First-principles data

With r²SCAN, we obtain for CaZrB2O6 (space group #148) a mass density of 3.64 g/cm^3, an energy relative to the most stable decomposition products of 9 meV atom⁻¹ and a crystal binding energy relative to isolated atoms of 6.89 eV atom⁻¹. With r²SCAN+U+rVV10, we obtain for FeSb3O6 (space group #2) a maximum atomic magnetic moment μ_max of 3.82 Bohr magnetons, a J_s of 0.00 T and an E(lowest non-FM order) − E(FM) of -19 meV per magnetic atom. With r²SCAN, we obtain for ZrZnBa2S5 (space group #63) a magnetization M of 0.00 Bohr magnetons per atom. Calculations on the (111) surface of Ni2Pd11Sb2 (space group C2/m) with r²SCAN yield an E_surf of 1.52 J/m². Calculations on the (01-12) surface of Mn3TeO6 (space group #146) with r²SCAN+U (remark: may be polar) yield an E_surf of 0.92 J/m². With HSE06, we obtain for RuY2NaO6 (space group #14) a calculated minimum direct band gap of 2.91 eV. With r²SCAN+DMFT at 600 K with a fixed double counting, we obtain for RhCo2 (space group #62) (double counting: fixed, bands: r2scan, kelvin: 600) a relative DMFT spectral weight of the magnetic ions at the poorer gap edge (taken as 0 for no gap or a gap set by a wide band) of 0.00 %. With r²SCAN, we obtain for CrB2 (space group #166) a maximum atomic magnetic moment μ_max of 1.83 Bohr magnetons, a J_s of 0.00 T, a magnitude of the spin polarisation of the Fermi-level density of states of 0.00 % and an E(lowest non-FM order) − E(FM) of -36 meV per magnetic atom. Measurements on CrB2 (hexagonal C32 (AlB2-type), P6/mmm) find an ordered moment of 0.5 μB (single crystal, for Cr, neutron scattering). Calculations on TeS2 (space group #14) (NSP calculation) with r²SCAN+rVV10 yield a V/N of 26.1 A^3/atom. With r²SCAN, we obtain for the (331) surface of D03 NiFe3 an E_surf of 2.50 J/m². With r²SCAN+rVV10, we obtain for Na3AgPd2Te4 (space group Pmn21) a bulk modulus B of 33 GPa. Calculations on the (10-1) surface of TaOI2Cl (space group #12) with r²SCAN+rVV10 yield an E_surf of 0.14 J/m². Calculations on ZrScYO5 (space group #14) with r²SCAN yield a mass density of 5.00 g/cm^3 and a crystal binding energy relative to isolated atoms of 7.31 eV atom⁻¹. With r²SCAN+rVV10, we obtain for BiFe (space group #194) a mass density of 10.41 g/cm^3, an energy relative to the most stable decomposition products of 352 meV atom⁻¹, a crystal binding energy relative to isolated atoms of 3.38 eV atom⁻¹ and an electronic DOS g(E_F) of 0.46 per eV per atom. With r²SCAN, we obtain for Cu2Pd3La2 (space group #63) a magnetization M of 0.00 Bohr magnetons per atom. Calculations on Au3CuNbAs3 (space group #143) with r²SCAN+rVV10 yield a V/N of 18.4 A^3/atom. With r²SCAN, we obtain for MnAl6 (space group Cmcm) an enthalpy of formation of -0.12 eV atom⁻¹. When it is measured, the formation enthalpy is -86.65 kJ/mol, or -0.1283 eV/atom. Calculations on Mo5P3 (space group #38) with r²SCAN+rVV10 yield a V/N of 14.7 A^3/atom. With r²SCAN+U, we obtain for ReFeMn2O6 (space group #146) a shear modulus of elasticity of 58 GPa and an E-modulus of 155 GPa. With r²SCAN, we obtain for Mn2MgSrO3Te (space group #107) an enthalpy of formation of -2.08 eV atom⁻¹. Calculations on TaO5N (space group #15) with r²SCAN+rVV10 yield a magnetization M of 0.00 Bohr magnetons per atom. Calculations on the (010) surface of Ca2ReO4 (space group Pbca) with r²SCAN (remark: may be polar) yield an E_surf of 0.97 J/m². Calculations on CoCuF3 (space group #2) with r²SCAN+U yield a magnetization M of 0.00 Bohr magnetons per atom. Calculations on Pt3P7 (space group #29) with r²SCAN+rVV10 yield a calculated band gap of 0.88 eV. Calculations on Ga2FeTe5 (space group #31) with r²SCAN+rVV10 yield a magnetization M of 0.00 Bohr magnetons per atom. With r²SCAN, we obtain for Ca5LaCo6N6 (space group P-4m2) a mass density of 4.74 g/cm^3, an energy relative to the most stable decomposition products of 35 meV atom⁻¹, a crystal binding energy relative to isolated atoms of 4.70 eV atom⁻¹ and an electronic DOS g(E_F) of 0.19 per eV per atom. Calculations on Mn2TcB (space group #82) with r²SCAN yield a shear modulus of elasticity of 107 GPa and an E-modulus of 263 GPa. Calculations on Sn2Fe4NbZr (space group #123) (double counting: fixed, bands: r2scan, kelvin: 600) with r²SCAN+DMFT at 600 K with a fixed double counting, paramagnetic yield a DMFT gap in the paramagnetic phase of 0.0 eV, a largest long-lived local moment along one axis in paramagnetic DMFT of 0.56 Bohr magnetons and a largest equal-time local moment along one axis in DMFT of 1.74 Bohr magnetons. Calculations on Na2GaNb2N5 (space group P3m1) with r²SCAN yield a magnetization M of 0.00 Bohr magnetons per atom. With r²SCAN, we obtain for RuGa2O6 (space group #150) a maximum atomic magnetic moment μ_max of 1.16 Bohr magnetons, a J_s of 0.26 T, a magnitude of the spin polarisation of the Fermi-level density of states of 100 % and an E(lowest non-FM order) − E(FM) of 27 meV per magnetic atom. Calculations on TaInN (space group #164) with r²SCAN yield a calculated band gap of 0.00 eV. Calculations on Bi (space group #220) with r²SCAN+rVV10 yield a mass density of 11.05 g/cm^3, an energy relative to the most stable decomposition products of 130 meV atom⁻¹, a crystal binding energy relative to isolated atoms of 2.39 eV atom⁻¹ and an electronic DOS g(E_F) of 0.58 per eV per atom. Experiment gives Bi (R-3m) a cohesive energy of 207.1 kJ/mol (enthalpy of atomization at 298 K). Experiment gives Bi (native bismuth, R-3m) a density of 9.8 g/cm³.